Q: What does SCAN give for Tl (space group P63/mmc)?
A: The V/N is 29.6 Å³/atom.
Experiment gives it a volume of 28.04 Å³/atom (5 K, diffraction).